| Compound | Symmetry | System | Theory | Remark | Result | experimental value |
|---|---|---|---|---|---|---|
| AuCu3-type In3Sc | Pm-3m, cubic | - | r2SCAN | doubtful | N(E) within ~0.2 eV of EF 0.482 states/eV per atom; mean Fermi speed 6.048 10⁵ m/s | - |
| La2ScAlO6 | P4/mmm | - | PBEsol | - | isotropic shear modulus μ (Hill approximation) 115.1 GPa; E_VRH 287.1 GPa; elastic modulus C11 347.2 GPa; elastic modulus C12 126.3 GPa; elastic modulus C13 100.4 GPa | - |
| NaZn2 | P6/mmm, hexagonal | pressure: 16 GPa | SevenNet-0 (machine-learned potential) | - | atomic volume 15.1 Å3/atom | - |
| PbSSeSn | - | nanosheet, in-plane εxx = εyy = +1.5% | revPBE | doubtful | effective mass of electrons 0.19 m_0 | - |
| Cl2InTe2Y | - | nanosheet, in-plane εxx = εyy = +4.8% | PBE | - | effective mass of electrons 0.58 m_0 | - |
| HgMgO8W2 | P2, monoclinic | - | HSE06@PBE | - | theoretical band-gap energy 4.04 eV | - |
| Mg2Zn4SSe5 | P3m1 | - | PBE | - | heat of formation -0.89 eV/atom | - |
| Hf2NbTi3C6 | C2/m | -1.2% biaxial strain in the (001) plane | r2SCAN | - | N(E) within ~0.4 eV of EF 0.182 states/eV per atom; elastic strain energy 6.300 meV per atom; average in-plane normal stress (+ tensile, − compressive) -7.680 GPa | - |
| O6Si2Sn | C2, monoclinic | uniaxial strain ∥ [001]: +2%, transverse dimensions constant | rev-vdW-DF2 | - | effective mass of electrons 0.56 m_0 | - |
| NbV | Cmmm, orthorhombic | (010) in-plane biaxial strain of +1.2% | MACE-MPA-0 (machine-learned potential) | - | elastic strain energy 2.640 meV per atom; average in-plane normal stress (+ tensile, − compressive) 2.069 GPa | - |
| GeN8Si5 | R-3m, rhombohedral | (0001) in-plane biaxial strain of +0.8% | PBE | - | ε⊥ (normal to the (0001) plane) -0.184 % | - |
| Bi2S3 | - | nanosheet, constrained to the Bi2Se3 lattice | PBE | - | electron affinity 5.72 eV | - |
| LiMg2Mn3O8 | R3m | - | PBEsol | - | N(E) within ~0.4 eV of EF 0.223 states/eV per atom; spin polarization near EF -85.76 %; max. atomic spin moment ms 2.493 μ_B | - |
| GeNi6Pt2Si7 | Pm, monoclinic | (001) in-plane biaxial strain of -2% | PBEsol | - | N(E) within ~0.4 eV of EF 0.328 states/eV per atom | - |
| GaN2Y | R-3m, rhombohedral | - | WC | - | theoretical lowest direct bandgap 1.912 eV | - |
| Be2S4SeZn3 | R3m, rhombohedral | - | PET-MAD-S 1.6+D3(BJ) (machine-learned potential) | - | heat of formation -1.05 eV/atom | - |
| BaSrZr2O6 | P4/mmm | - | rigid-ion Morse (force field) | - | atomic volume 14.6 Å3/atom | - |
| B6Co21Ni2 | Fm-3m, cubic | - | PBE | - | magnetic moment 0.91 μB per atom | - |
| calcite CCaO3 | R-3c, rhombohedral | pressure: 2 GPa | PBEsol | without LO-TO splitting | highest-frequency Γ mode without LO–TO splitting 1444 cm^-1 | CCaO3 (calcite, R-3c): highest zone-centre phonon = 1440 cm⁻¹ (powder, film, micro-Raman) |
| fluorite-type LuH2 | Fm-3m | - | PBEsol | - | atomic volume 10.1 Å3/atom | volume = 10.62 Å³/atom (diffraction) |
| Si5C4Ge | R3m | - | r2SCAN | doubtful: it includes the strain energy of another functional's geometry | heat of formation -0.04 eV/atom | - |
| CSi7 | P-43m, cubic | - | GFN1-xTB (tight binding) | - | atomic volume 18.9 Å3/atom | - |
| O4SiSn | I-4m2, tetragonal | - | mBJ | - | effective mass of electrons 0.38 m_0 | - |
| Mg3SeTe2 | P3m1 | - | r2SCAN | - | incompressibility 40 GPa | - |